At the SCAN+rVV10 level, the Zr-Cu-Al compound ZrCuAl2 in P4/mmm shows a V/N of 16.0 Å³ per atom. According to HSE, the Au-Al compound AuAl in Pnma has a V/N of 17.2 Å³ per atom. According to MACE-MPA-0 (machine-learned potential), yttrium lutetium silver oxide (YLuAgO2) in I4mm has a V/N of 18.1 Å³ per atom. According to MACE-MPA-0 (machine-learned potential), yttrium aluminum oxide (YAlO3) in P3m1 (-1% biaxial strain in the (0001) plane) has a V/N of 12.9 Å³ per atom. Measurements on unstrained YAlO3 (P63/mmc) find a volume of 12.34 Å³/atom (diffraction).